| crystal | space group | case | method | result | experiment |
|---|---|---|---|---|---|
| marcasite iron ditelluride | Pnnm, No. 58 | - | r2SCAN | cell length a 5.246 angstrom; b lattice parameter 6.245 angstrom; cell length c 3.880 angstrom; density 8.125 g cm⁻³; mean nearest-neighbor separation 2.554 angstrom; average distance from Te to its 3 nearest neighbors 2.563 angstrom | a = 5.29, b = 6.27, c = 3.86 Å (on the paper's own axes), density 8.094 g/cm³ (frohbergite, X-ray) |
| Mo$_{3}$Si$_{5}$C$_{8}$ | P3m1, No. 156 | nitrogen replacing carbon (site 4 of 8), 12.5% N doping | LDA | density of electronic states g(E) within roughly 0.4 eV on either side of the Fermi level 0.419 states/eV per atom | - |